Q: What does r²SCAN give for LiRhSe2 [R-3m]?
A: The hole mass (harmonic mean over directions) is 1.964 m_e.

Q: What does HSE06 give for yttrium carbide (YC) [P-6m2]?
A: The volume is 17 Å³ per atom.

Q: What does PET-OMat-S (machine-learned potential) give for iron silver copper oxide (FeAg2CuO4) [P2/m] (+4.5% shear deformation between [010] and [001]) (remark: doubtful: it relaxed to a cell whose proportions differ from the given one's by over 8%)?
A: The energy relative to the unstrained cell is 1.398 meV/atom and the shear stress is 0.866 GPa.

Q: What does LAK give for HfGe2Si3N8 [Cc]?
A: The mean electron effective mass is 0.43 electron masses.

Task: estimate the rev-vdW-DF2 result for GePb8C3 [P3m1] (-0.5% biaxial strain in the (0001) plane).
Answer: density of states within about 0.4 eV of the Fermi level 0.442 states/eV per atom, energy relative to the unstrained cell 0.510 meV/atom and mean in-plane stress, positive in tension -0.463 GPa

Task: estimate the r²SCAN+rVV10 result for the Ba-Li-Bi compound BaLi4Bi2 [R-3m].
Answer: mean electron effective mass 0.37 electron masses

Q: What does MACE-MPA-0 (machine-learned potential) give for cobalt germanide (CoGe2) [Cmce] ((100) biaxial strain, ε = +4.5%)?
A: The volume is 15 Å³ per atom.

Task: estimate the HSE12s result for MnTiF6 [P-1] (-1% biaxial strain in the (010) plane).
Answer: net magnetic moment 0.0 μB per atom

Q: What does GGA-PBEsol give for the La-Cu-Pb compound LaCuPb [P63mc] ((10-10) biaxial strain, ε = +0.75%)?
A: The volume is 25 Å³ per atom.

Q: What does LDA give for Sc2GeTe [P63/mmc]?
A: The density of states within about 0.4 eV of the Fermi level is 0.293 states/eV per atom.

Task: estimate the SevenNet-0 (machine-learned potential) result for magnesium mercury oxide (Mg4HgO5) [C2/m].
Answer: lowest optical phonon at the zone centre (negative if imaginary) 92.73 cm⁻¹

Task: estimate the HSE06@PBE result for TlPbI3 [Cmcm] (+3.6% biaxial strain in the (001) plane, other dimensions held).
Answer: calculated band gap 2.8 eV
Experiment gives unstrained TlPbI3 (Cmcm) a band gap of 2.23 eV (powder, 295 K, diffuse reflectance).

Q: What does GGA-PBEsol give for GaAl3N4 [R3m]?
A: The elastic constant C33 is 428.5 GPa, the elastic constant C44 is 99.08 GPa, the Poisson's ratio (Hill average) is 0.257, the Vickers hardness (empirical estimate) is 17.43 GPa, the longitudinal speed of sound in a polycrystal is 9.381 km/s and the transverse speed of sound in a polycrystal is 5.366 km/s.

Task: estimate the HSE06+BSE result for thortveitite-type Mg2As2O7 [C2/m].
Answer: median energy of the optical transitions 10.19 eV

Task: estimate the PET-OMAD-S (machine-learned potential) result for CaLaAuGa [F-43m].
Answer: volume 25 Å³ per atom

Task: estimate the TPSS result for SnTe2 [Pa-3] (started as Pbca) (remark: doubtful).
Answer: density of states within about 0.4 eV of the Fermi level 0.542 states/eV per atom